Calculated properties

- ordered Mg₀.₅Hg₀.₅Te (Pmn2₁, No. 31): r2SCAN+rVV10 mercury electric field gradient (Vzz) -1.65 ×10²¹ V/m², EFG asymmetry parameter η at the Hg site 0.66
- Ca₄Ta₆O₁₉ (I23, No. 197): r2SCAN meta-GGA √⟨u²⟩ per Cartesian component for Ca at 298 K 0.122 angstrom, √⟨u²⟩ per Cartesian component for Ta at 298 K 0.095 angstrom, √⟨u²⟩ per Cartesian component for O at 298 K 0.098 angstrom
- Y₃IrPt₂Zn₃ (P6̄2m, No. 189): r2SCAN meta-GGA platinum electric field gradient (Vzz) 21.5 ×10²¹ V/m², EFG asymmetry parameter η at the Pt site 0.00
- Na₄Mn₃ZrSe₈ (R3̄m, No. 166): r2SCAN with spin–orbit coupling orbital contribution to the Mn magnetic moment with spins oriented along the c axis 0.019 μB, orbital contribution to the Zr magnetic moment with spins oriented along the c axis 0.005 μB, μ_orb of Mn (spins ∥ a) 0.018 μB
- Sr₃WO₆ (R3̄, No. 148), C dopant on an O site (CO), site 18f at 0.03 0.18 0.41: r2SCAN with HSE06 band edges (remark: further charges may be stable) charge-state transition level (+4/+3) referenced to the VBM 0.76 eV
- V6MoIr (Amm2): r2SCAN meta-GGA Ir quadrupolar coupling constant CQ (absolute value) 38.0 MHz, highest nuclear quadrupole resonance frequency of iridium 20.3 MHz
- Y₂AuO₄ (I4/mmm, No. 139), 197Au Mössbauer spectrum: r2SCAN meta-GGA electric quadrupole splitting at the gold nucleus 4.43 mm/s, gold electric field gradient (Vzz) 41.8 ×10²¹ V/m², EFG asymmetry parameter η at the Au site 0.00
- RhAuZn₂ (I4/mmm, No. 139), 197Au Mössbauer spectrum: r2SCAN meta-GGA electric quadrupole splitting at the gold nucleus 2.04 mm/s, gold electric field gradient (Vzz) 19.2 ×10²¹ V/m², EFG asymmetry parameter η at the Au site 0.00
- VPd₈ (I4/mmm, No. 139): r2SCAN with spin–orbit coupling orbital moment μL of V for spins parallel to [0 0.40 1] 0.021 μB, μ_orb of V (spins ∥ a) 0.028 μB
- Ca₃La₂Ir₂ (C2/m, No. 12): r2SCAN meta-GGA Ir quadrupolar coupling constant CQ (absolute value) 426 MHz, highest nuclear quadrupole resonance frequency of iridium 218 MHz
- Cu₂SiS₃ (Imm2, No. 44): GW (G₀W₀@r2SCAN) calculated Eg 1.27 eV; vs lab value: Cu2SiS3 (Cc): band gap 2.56 eV (powder)
- (001) Y₅Ir₂O₁₂ surface (C2/m, No. 12), top layer half a plane of Ir, then 2 O, from the bulk band edges: HSE06 hybrid DFT E_vac − E_VBM 6.61 eV
- MnRh6Ga (P4/mmm): r2SCAN with spin–orbit coupling magnetocrystalline anisotropy constant -0.51 MJ/m³, magnetic anisotropy energy (MAE) -0.35 meV per magnetic atom
- V12IrSi3 (Pmmm): r2SCAN meta-GGA iridium electric field gradient (Vzz) -5.38 ×10²¹ V/m², EFG asymmetry parameter η at the Ir site 0.84, Ir quadrupolar coupling constant CQ (absolute value) 106 MHz, highest nuclear quadrupole resonance frequency of iridium 59.0 MHz
- Rb₃Ir₂H₉ (P6₃/mmc, No. 194), 193Ir Mössbauer spectrum: r2SCAN meta-GGA electric quadrupole splitting at the iridium nucleus -3.30 mm/s, iridium electric field gradient (Vzz) -21.4 ×10²¹ V/m², EFG asymmetry parameter η at the Ir site 0.00
- HgPdIr₂O₆ (Cmmm, No. 65), 193Ir Mössbauer spectrum: r2SCAN meta-GGA electric quadrupole splitting at the iridium nucleus 1.71 mm/s, iridium electric field gradient (Vzz) 10.7 ×10²¹ V/m², EFG asymmetry parameter η at the Ir site 0.45
- NiPdAu₂ (P4/mmm, No. 123): r2SCAN meta-GGA EFG asymmetry parameter η at the Pd site 0.37
- SrBiO₃ (R3̄, No. 148): r2SCAN meta-GGA bismuth electric field gradient (Vzz) 6.59 ×10²¹ V/m²
- MnNiRh₁₄ (P4/mmm, No. 123): r2SCAN with spin–orbit coupling magnetocrystalline anisotropy constant -0.13 MJ/m³, magnetic anisotropy energy (MAE) -0.087 meV per magnetic atom
- CuAuGa (Ama2, No. 40): r2SCAN meta-GGA Au quadrupolar coupling constant CQ (absolute value) 171 MHz, highest nuclear quadrupole resonance frequency of gold 85.4 MHz
- HgZr₂I₄ (C2/m, No. 12): r2SCAN+rVV10 mercury electric field gradient (Vzz) 4.49 ×10²¹ V/m², EFG asymmetry parameter η at the Hg site 0.16, Hg quadrupolar coupling constant CQ (absolute value) 42.0 MHz, highest nuclear quadrupole resonance frequency of mercury 21.1 MHz
- α-quartz GeO₂ (P3₁21, No. 152), P–Al complex (PGe–AlGe): HSE06 hybrid DFT (remark: the host may rearrange around P_Ge(-1)) pairing energy (EF at the CBM, energy released on pairing) 0.67 eV
- Co₅Pd (C2/m, No. 12): r2SCAN with spin–orbit coupling magnetocrystalline anisotropy constant 0.073 MJ/m³, magnetic anisotropy energy (MAE) 0.0063 meV per magnetic atom
- CaMnTe₂ (P3̄m1, No. 164): r2SCAN with spin–orbit coupling orbital moment μL of Mn for spins parallel to [0.50 1 0.35] 0.025 μB, μ_orb of Mn (spins ∥ a) 0.025 μB
- zircon-type LuVO₄, holes: HSE06 with spin–orbit coupling Seebeck coefficient S at T = 300 K and doping concentration 1e+18 cm⁻³ 715 μV/K, Seebeck coefficient S at T = 300 K and doping concentration 1e+19 cm⁻³ 517 μV/K, Seebeck coefficient S at T = 300 K and doping concentration 1e+20 cm⁻³ 320 μV/K, Seebeck coefficient S at T = 300 K and doping concentration 1e+21 cm⁻³ 140 μV/K
- Hf₃S₄ (Cmmm, No. 65): r2SCAN meta-GGA lowest volume plasmon energy Ep 20.95 eV, width of the photon-energy range with hyperbolic dispersion 0.00 eV
- Sr3RhBi (C2/m): r2SCAN+rVV10 avg. Bader charge (Sr) 1.19 e, avg. Bader charge (Rh) -1.57 e, avg. Bader charge (Bi) -2.01 e
- FeB₄ (P6₃/mmc, No. 194): r2SCAN meta-GGA paramagnetic Curie temperature θp 264 K
- Li₅TaO₅ (C2/m, No. 12), W dopant on a Ta site (WTa): r2SCAN with HSE06 band edges spectral width of the emission at T = 300 K (h⁺ capture, initial q = 0) 0.76 eV
- weberite-type Ca₂Sb₂O₇, Co dopant on a Sb site (CoSb), site 4d at 0.25 0.25 0.75, in the growth that favours it most: r2SCAN with HSE06 band edges (remark: further charges may be stable) E_form at the VBM (q = -3) 9.87 eV
- Mg₃NiPt₂In₃ (P6̄2m, No. 189): r2SCAN meta-GGA platinum electric field gradient (Vzz) 5.45 ×10²¹ V/m², EFG asymmetry parameter η at the Pt site 0.00
- Ag12Au6Al (R-3), 197Au Mössbauer spectrum: r2SCAN meta-GGA electric quadrupole splitting at the gold nucleus 1.27 mm/s, gold electric field gradient (Vzz) 11.2 ×10²¹ V/m², EFG asymmetry parameter η at the Au site 0.63